Computed values

crystal  symmetry  case  lab value  functional  remark  result
AlCa2Ba  Cmcm  lattice fixed to that of BaCa2Sn  -  MACE-MPA-0 (machine-learned potential)  doubtful: it relaxed to a cell whose proportions differ from the given one's by over 8%  compression modulus 16 GPa
AlIn4As5  Cm  -  -  PBEsol  -  cell volume per atom 27.0 A^3/atom
In4CdP4S  R3m  (0001) biaxial strain, ε_∥ = +2%, ε_⊥ = 0  -  r2SCAN  -  directionally averaged hole effective mass (harmonic mean) 0.184 m_e; total energy per atom referenced to zero strain 9.628 meV per atom; half-trace of the in-plane stress tensor (compression negative) 2.960 GPa
zinc-blende BeS  -  -  -  r2SCAN  -  conduction-band effective mass 0.36 m_e
CuYS2  C2/m  lattice fixed to that of YCuSe2  -  HSE06  doubtful  conduction-band effective mass 0.89 m_e
Ag5SbO4Se  P4/nmm  -  -  r2SCAN  -  cell volume per atom 17.3 A^3/atom
Mn  P63/mmc  at 10 GPa, started as P63/mmc  -  r2SCAN  -  density of states within about 0.2 eV of the Fermi energy 1.168 states/eV per atom
Ta4Hf3N7  C2/m  -  -  HISS  -  computed energy band gap 0.00 eV
Hg6Sr2RaAs6  P-31m  -  -  PBEsol  -  lowest zone-center optical phonon frequency (negative if imaginary) 34.00 cm-1
K2CdSiTe4  Fmm2  +0.75% biaxial strain in the (010) plane  -  PET-OMAD-S (machine-learned potential)  -  total energy per atom referenced to zero strain 0.452 meV per atom; half-trace of the in-plane stress tensor (compression negative) 0.304 GPa
Hg3AsI3  Pm  -  -  PET-OMAD-S (machine-learned potential)  -  Voigt–Reuss–Hill shear modulus 5.79 GPa; VRH Young's modulus 15.31 GPa; Poisson's ratio ν_H in the Hill approximation 0.321; longitudinal sound speed in the polycrystalline material 1.802 km s⁻¹; transverse sound velocity v_t of the polycrystalline aggregate 0.925 km s⁻¹; Debye temperature Θ_D from the average sound velocity 92.52 K
AmOCl  -  nanosheet  -  rev-vdW-DF2+U+SOC  -  IP 6.16 eV
Sn4CoPd2  C2/m  (001) biaxial strain, ε = -3%  -  r2SCAN  -  cell volume per atom 19.6 A^3/atom
tetragonal BiOBr  P4/nmm  -  -  rev-vdW-DF2  -  directionally averaged hole effective mass (harmonic mean) 1.065 m_e; median energy of optical transitions 5.130 eV
Al2CuAg2  C2/m  -  -  PET-OMat-S (machine-learned potential)  -  compression modulus 96 GPa
CdZn2STe2  C222  -  -  LDA  -  density of states within about 0.2 eV of the Fermi energy 0.022 states/eV per atom
C6H14CuN4O12  P-1  -  volume 9.05 Å³/atom (148 K, diffraction)  rVV10  -  cell volume per atom 9.0 A^3/atom
PuMn2  P63/mmc  -  -  PBEsol  doubtful: the run may have ended in a false, metastable or unconverged electronic or spin state  density of states within about 0.4 eV of the Fermi energy 2.870 states/eV per atom; spin polarisation near the Fermi level -2.42 %; largest local spin magnetic moment μ_spin 0.373 μ_B
Cu3Ti2  I4/mmm  (001) biaxial strain, ε = -1%  -  HISS  -  computed energy band gap 0.00 eV
GaAl6Sb4As3  R3m  +3% biaxial strain in the (0001) plane  -  HSE06  -  computed energy band gap 0.82 eV
InFeO4  P21/c  lattice fixed to that of RuInO4  -  r2SCAN  -  computed energy band gap 0.00 eV
Nb3Al4C6  R-3m  -  -  PET-OMAD-S (machine-learned potential)  -  formation energy -0.30 eV atom⁻¹
ZnAgSr  P-62m  -  -  vdW-DF2  doubtful: it relaxed to a cell whose proportions differ from the given one's by over 8%  density of states within about 0.2 eV of the Fermi energy 0.624 states/eV per atom
Al4TlRh5  P4/mmm  -  -  PBEsol  -  elastic tensor component C33 280.2 GPa; elastic tensor component C44 55.20 GPa; Poisson's ratio ν_H in the Hill approximation 0.323; longitudinal sound speed in the polycrystalline material 5.419 km s⁻¹; transverse sound velocity v_t of the polycrystalline aggregate 2.772 km s⁻¹; Debye temperature Θ_D from the average sound velocity 383.5 K